Calculated properties

PW91 predicts that zinc-blende Si0.5Ge0.5 (under 4 GPa) has a volume of 21.4 Å³ per atom.
PBE+D3(BJ) gives Sb2SSeTe (R3m) a volume of 26.8 Å³ per atom.
EAM (force field) gives NiAl5 (C2/m) a volume of 15.7 Å³ per atom.
r2SCAN predicts that FeGa (Pm-3m) (remark: doubtful) has a volume of 12.7 Å³ per atom. Experimentally, FeGa (R-3m) has a volume of 13.33 Å³/atom (diffraction).
LAK gives B1 zirconium nitride a volume of 12.4 Å³ per atom. As measured, ZrN (Fm-3m) has a volume of 11.99 Å³/atom (diffraction).
PBE predicts that intermetallic Fe7Ni (C2/m) (+1.6% [100] uniaxial strain) has a volume of 11.8 Å³ per atom.
PBEsol gives Ga3AlAs4 (P3m1) a volume of 22.8 Å³ per atom.
r2SCAN+D3(BJ) gives ordered Hf0.25Zr0.75S2 (P-4m2) a volume of 20.4 Å³ per atom.
PET-OMat-S (machine-learned potential) gives GeSnSSe (R3m) (-1% biaxial strain in the (0001) plane) a volume of 24.5 Å³ per atom.
GFN1-xTB (tight binding) predicts that NiSi2 (Fm-3m) (-3% uniaxial strain along [001]) has a volume of 15.0 Å³ per atom. In experiments on unstrained NiSi2 (Fm-3m), the volume is 13.17 Å³/atom (diffraction).
PET-OMAD-S (machine-learned potential) gives LaScAl2O6 (lanthanum scandium aluminum oxide) (P-3m1) a volume of 11.8 Å³ per atom.
r2SCAN gives ordered CsBaCl1.5Br1.5 (Pmm2) a volume of 45.9 Å³ per atom.
MACE-MPA-0 (machine-learned potential) gives PdNiSi2 (palladium nickel silicide) (Pmc21) (-1% [001] uniaxial strain) a volume of 13.4 Å³ per atom.
RPBE gives Na2AgBiSb2 (sodium silver bismuth antimonide) (P-4m2) a volume of 31.2 Å³ per atom.
PBEsol gives AgCu2Ge (silver copper germanide) (F-43m) (under 6 GPa) a volume of 13.4 Å³ per atom.
PBEsol predicts that δ′-dititanium nitride (biaxially strained by -1.6% in the (001) plane) has a volume of 12.0 Å³ per atom. Measurements on unstrained Ti2N (I41/amd) find a volume of 12.58 Å³/atom (diffraction).
r2SCAN gives C15 Ir2Y (biaxially strained by -1% in the (001) plane) a volume of 17.7 Å³ per atom. In the lab, unstrained Ir2Y (Fd-3m) shows a volume of 17.58 Å³/atom (diffraction).
r2SCAN predicts that alpha-CsSnI3 (Pm-3m) (+1% uniaxial strain along [001]) has a volume of 49.0 Å³ per atom. In the lab, unstrained CsSnI3 (Pnma) shows a volume of 43.59 Å³/atom (300 K, diffraction).
PBEsol gives Ba2ScNbO6 (barium scandium niobium oxide) (P4/mmm) a volume of 13.9 Å³ per atom.
optB88-vdW gives CoPdNiSi6 (cobalt palladium nickel silicide) (Imm2) a volume of 14.5 Å³ per atom.
MACE-MPA-0 (machine-learned potential) predicts that TiBiFe2O6 (titanium bismuth iron oxide) (R3) (biaxially strained by -2% in the (0001) plane) has a volume of 11.9 Å³ per atom.
PBEsol predicts that tungsten(VI) oxide (WO3) (Pm-3m) (biaxially strained by -3% in the (110) plane) has a volume of 13.3 Å³ per atom. Experimentally, unstrained WO3 (P21/c) has a volume of 13.24 Å³/atom (diffraction).
SevenNet-l3i5+D3(BJ) (machine-learned potential) gives ScVCl8 (scandium vanadium chloride) (P2) a volume of 24.4 Å³ per atom.
PET-MAD-S 1.6 (machine-learned potential) predicts that ordered ZnSe0.5Te0.5 (P-4m2) (biaxially strained by +0.5% in the (100) plane) has a volume of 25.7 Å³ per atom.
PBE+D3(BJ) gives MoSeTe (P21/m) (-1.6% biaxial strain in the (001) plane) a volume of 22.1 Å³ per atom.
PBE predicts that ordered In0.5Ga1.5O3 (Cm) (biaxially strained by +1.5% in the (010) plane) has a volume of 12.2 Å³ per atom.
PBEsol predicts that AlIn2As2Sb (P3m1) (biaxially strained by -1.6% in the (0001) plane) has a volume of 27.8 Å³ per atom.
MACE-MPA-0 (machine-learned potential) gives intermetallic Fe5Co4Ni (R-3m) (biaxially strained by +2.25% in the (0001) plane) a volume of 12.1 Å³ per atom.
PBE predicts that B2 ScMg (Pm-3m) (-0.8% [110] uniaxial strain) has a volume of 23.2 Å³ per atom.
PBEsol gives Na2CuP (sodium copper phosphide) (Cmcm) a volume of 19.2 Å³ per atom. Experimentally, it has a volume of 20.05 Å³/atom (diffraction).
PET-MAD-S 1.6 (machine-learned potential) predicts that PbBa2GeF12 (C2/m) (-1.5% [010] uniaxial strain) has a volume of 14.8 Å³ per atom.
LDA gives InGaN2 (P3m1) (+2% biaxial strain in the (10-10) plane) a volume of 13.5 Å³ per atom.